Calculated properties

CsTh₂(PO₄)₃ in C2/c, no. 15
functional: r2SCAN
r2SCAN gap without the coupling: 5.24 eV

SrSnOTe in Pbcm, no. 57
functional: r2SCAN
r2SCAN gap without the coupling: 1.43 eV

SiCl4 in P21/c
functional: r2SCAN
r2SCAN gap without the coupling: 6.27 eV

CaV2O6 in P-31m
functional: r2SCAN
r2SCAN gap without the coupling: 2.03 eV

CdZnSe2 in Pmn21
functional: r2SCAN
r2SCAN gap without the coupling: 1.37 eV
expt.: CdZnSe2 (alloy, F-43m): band gap = 2.1 eV (experimental value quoted from Adachi's 2009 compilation)

C₂H₄Cl₂Pt in P1̄, no. 2
functional: r2SCAN
r2SCAN gap without the coupling: 2.47 eV

K₂ThSnTe₄ in P2/m, no. 10
functional: r2SCAN
r2SCAN gap without the coupling: 1.14 eV

AlO(OH) in Pmn21
functional: r2SCAN
r2SCAN gap without the coupling: 6.86 eV

Sr₆BiSb₂As in P2₁/c, no. 14
functional: r2SCAN
r2SCAN gap without the coupling: 1.08 eV

C10H8CdN2O4S in P-421m
functional: r2SCAN
r2SCAN gap without the coupling: 2.23 eV

Li₂PbSiS₄ in I4̄2m, no. 121
functional: r2SCAN
r2SCAN gap without the coupling: 2.65 eV
expt.: band gap = 2.51 eV (tetragonal)

TiS2 in R-3m
functional: r2SCAN
r2SCAN gap without the coupling: 0.10 eV
expt.: TiS2 (P-3m1): band gap = 0.3 eV (give or take 0.1, an indirect gap, at an unstated temperature, by angle-resolved photoemission, on a nearly stoichiometric sample)

BaYAuTe₃ in Cmcm, no. 63
functional: r2SCAN
r2SCAN gap without the coupling: 0.89 eV

Mg₄ZnO₄(OH)₂ in P3̄m1, no. 164
functional: r2SCAN
r2SCAN gap without the coupling: 4.11 eV

LiBaYTe3 in Cmcm
functional: r2SCAN
r2SCAN gap without the coupling: 1.27 eV

Sr2YbSbBr3 in P4/mmm
functional: r2SCAN
r2SCAN gap without the coupling: 0.46 eV